Calculated properties

With GGA-PBE, we obtain for a (11-20) slab of Al₂AsP (P3m1) (slab thickness = 11.9 Å) a computed Eg^dir of 1.687 eV.
Calculations on a (100) slab of RbKS₃ (Cmc2₁) (slab thickness = 11.0 Å) with SCAN yield a computed Eg^dir of 1.771 eV.
With rVV10, we obtain for a two-dimensional structure of GeBiSbTe₄ (R3m) (1 monolayer) a computed Eg^dir of 0.977 eV. As measured, bulk GeBiSbTe4 (trigonal, R-3m) has a band gap of 0.2 eV.
Calculations on Sn₃ZnO₄ (Amm2) with HSE06@PBE yield a computed Eg^dir of 2.663 eV.
Calculations on SnGeO₄ (P2₁/c) with HSE06@PBE yield a computed Eg^dir of 2.438 eV.
Calculations on a (111) slab of antifluorite potassium selenide (slab thickness = 8.6 Å) with LDA yield a computed Eg^dir of 2.136 eV.
With HSE06@PBE, we obtain for a (110) slab of cubic diamond (carbon) (H-passivated thin film, t = 18.9 Å) a computed Eg^dir of 2.663 eV. As measured, bulk C (diamond, Fd-3m) has a smallest direct gap of 7.3 eV.
Calculations on Sn₂GeSeTe₂ (P3m1) with HSE yield a computed Eg^dir of 0.601 eV.
Calculations on Cs2S3 (Cmc21) with HSE06@PBE yield a computed Eg^dir of 2.456 eV.
With GGA-PBE, we obtain for a (010) slab of M'-yttrium tantalate (P2/c) (slab thickness = 11.1 Å) a computed Eg^dir of 4.188 eV. Experiment gives bulk YTaO4 (C2/c) a band gap of 5.0 eV (transmittance).
Calculations on Bi₃SbTe₆ (Pm) with PBE+D3 (remark: doubtful: the gap is so narrow that the bands may be crossed or inverted) yield a computed Eg^dir of 0.049 eV.
Calculations on a two-dimensional structure of antimony trisulfide (C2/m) (1 monolayer) with PBE+D3(BJ) yield a computed Eg^dir of 1.381 eV. Measurements on bulk Sb2S3 (Pnma) find a smallest direct gap of 1.72 eV (single crystal, optical absorption).